## TaCr2 (space group Fd-3m), -2% uniaxial strain along [111]
rev-vdW-DF2 results
density of states within about 0.2 eV of the Fermi level: 1.024 states/eV per atom

## Hg<sub>4</sub>S<sub>3</sub>Se (space group I4/mmm)
vdW-DF-C09 results
density of states within about 0.2 eV of the Fermi level: 0.435 states/eV per atom
shear modulus (Hill average): 25.95 GPa
Young's modulus (Hill average): 71.35 GPa
elastic constant C33: 158.0 GPa
elastic constant C44: 17.60 GPa
transverse speed of sound in a polycrystal: 1.625 km/s

## chalcopyrite TlCuTe<sub>2</sub>
PBEsol results
density of states within about 0.2 eV of the Fermi level: 0.126 states/eV per atom

## La2MnSn (space group R3m)
PBEsol+SOC results
remark: not the ground state
density of states within about 0.2 eV of the Fermi level: 1.348 states/eV per atom
largest spin moment on one atom: 3.407 μB
largest orbital moment on one atom, in size: 0.037 μB

## Au3Ag2 (space group C2/m), at 8 GPa
LDA results
density of states within about 0.2 eV of the Fermi level: 0.264 states/eV per atom

## NbTa<sub>2</sub>AsN<sub>2</sub> (space group Amm2)
HSE12s results
density of states within about 0.2 eV of the Fermi level: 0.042 states/eV per atom
shear modulus (Hill average): 190.0 GPa
Young's modulus (Hill average): 467.4 GPa
Poisson's ratio (Hill average): 0.230
longitudinal speed of sound in a polycrystal: 6.667 km/s
transverse speed of sound in a polycrystal: 3.949 km/s

## Cu<sub>2</sub>Mo (space group Fd-3m)
HSEsol+SOC results
density of states within about 0.2 eV of the Fermi level: 0.651 states/eV per atom

## InCuSb (space group P2<sub>1</sub>/m)
HSE06 results
density of states within about 0.2 eV of the Fermi level: 0.340 states/eV per atom

## TaHf2S2Se4 (space group P3m1)
vdW-DF3-opt1 results
density of states within about 0.2 eV of the Fermi level: 0.325 states/eV per atom

## WNb<sub>3</sub>B<sub>4</sub> (space group Cm)
MS-PBEl results
density of states within about 0.2 eV of the Fermi level: 0.277 states/eV per atom

## ScLuLa<sub>6</sub>O<sub>2</sub> (space group Fm-3m), ε<sub>biax</sub> = +1% in the (001) plane
WC results
density of states within about 0.2 eV of the Fermi level: 0.918 states/eV per atom

## L12 Ni3Fe (space group Pm-3m), -3% uniaxial strain along [110], other dimensions held
PBEsol results
density of states within about 0.2 eV of the Fermi level: 0.734 states/eV per atom
mean Fermi velocity: 2.990 10⁵ m/s
spin polarisation near the Fermi level: -57.39 %
largest spin moment on one atom: 2.825 μB
energy relative to the unstrained cell: 13.01 meV/atom
uniaxial stress, positive in tension: -14.01 GPa
expt.: unstrained Ni3Fe (Pm-3m): ordered moment 2.75 μB (for Fe, neutron diffraction)

## AlCu<sub>5</sub>Hf (space group P4/mmm)
HSE06 results
density of states within about 0.2 eV of the Fermi level: 0.241 states/eV per atom

## AlRu<sub>4</sub>Nb<sub>3</sub> (space group I4/mmm)
WC results
density of states within about 0.2 eV of the Fermi level: 0.740 states/eV per atom

## Ti<sub>2</sub>Hf<sub>2</sub>O (space group P4/mmm)
HSEsol results
density of states within about 0.2 eV of the Fermi level: 0.507 states/eV per atom

## CuAuV<sub>4</sub>C<sub>2</sub> (space group P-6m2)
WC results
density of states within about 0.2 eV of the Fermi level: 0.693 states/eV per atom

## AlMo (space group Fd-3m)
vdW-DF3-opt1 results
density of states within about 0.2 eV of the Fermi level: 0.290 states/eV per atom

## TiZr<sub>2</sub>Se<sub>3</sub>Te<sub>3</sub> (space group P3m1)
HSE06 results
density of states within about 0.2 eV of the Fermi level: 0.164 states/eV per atom

## Cu<sub>4</sub>PtSr (space group P-6m2)
HSE06 results
density of states within about 0.2 eV of the Fermi level: 0.254 states/eV per atom

## LuIn2Te2S2 (space group Cm)
BEEF-vdW results
density of states within about 0.2 eV of the Fermi level: 0.321 states/eV per atom

## RhTi<sub>3</sub> (space group Cmcm)
r²SCAN+SOC results
density of states within about 0.2 eV of the Fermi level: 0.838 states/eV per atom

## La<sub>2</sub>NBi (space group P4/nmm)
PBEsol results
density of states within about 0.2 eV of the Fermi level: 0.142 states/eV per atom

## hcp Al (space group P63/mmc), +1.6% uniaxial strain along [0001]
LDA results
density of states within about 0.2 eV of the Fermi level: 0.408 states/eV per atom
mean Fermi velocity: 15.15 10⁵ m/s
uniaxial stress, positive in tension: 0.926 GPa

## W<sub>3</sub>Zr<sub>2</sub>N<sub>5</sub> (space group P-6m2), at the lattice parameters of Ti<sub>2</sub>W<sub>3</sub>N<sub>5</sub>
MS-PBEl results
density of states within about 0.2 eV of the Fermi level: 0.264 states/eV per atom

## Ba2Cd3AuGe4 (space group C222)
WC results
density of states within about 0.2 eV of the Fermi level: 0.228 states/eV per atom

## delta-Al<sub>3</sub>Pd<sub>2</sub> (space group P-3m1)
r²SCAN+SOC results
density of states within about 0.2 eV of the Fermi level: 0.216 states/eV per atom

## InGa4P4Sb (space group R3m)
PBEsol results
density of states within about 0.2 eV of the Fermi level: 0.152 states/eV per atom

## Cd4SnS3Se2 (space group Imm2)
HSE06 results
density of states within about 0.2 eV of the Fermi level: 0.080 states/eV per atom

## Nb<sub>2</sub>Zr<sub>2</sub>CN (space group P2/m)
r²SCAN+D3(BJ) results
density of states within about 0.2 eV of the Fermi level: 0.395 states/eV per atom
shear modulus (Hill average): 95.44 GPa
Young's modulus (Hill average): 246.3 GPa
Poisson's ratio (Hill average): 0.290
longitudinal speed of sound in a polycrystal: 6.660 km/s
transverse speed of sound in a polycrystal: 3.619 km/s

## BiGaCo<sub>2</sub>O<sub>6</sub> (space group R3)
rSCAN results
remark: not the ground state
density of states within about 0.2 eV of the Fermi level: 0.360 states/eV per atom
spin polarisation near the Fermi level: 9.70 %
largest spin moment on one atom: 2.694 μB

## Hf<sub>3</sub>Se<sub>2</sub>Te<sub>4</sub> (space group P-3m1)
rVV10 results
density of states within about 0.2 eV of the Fermi level: 0.276 states/eV per atom
shear modulus (Hill average): 20.01 GPa
Young's modulus (Hill average): 49.37 GPa
elastic constant C11: 81.10 GPa
elastic constant C12: 16.16 GPa
elastic constant C13: 13.51 GPa

## Zr2Se (space group P63/mmc)
optPBE-vdW results
density of states within about 0.2 eV of the Fermi level: 0.526 states/eV per atom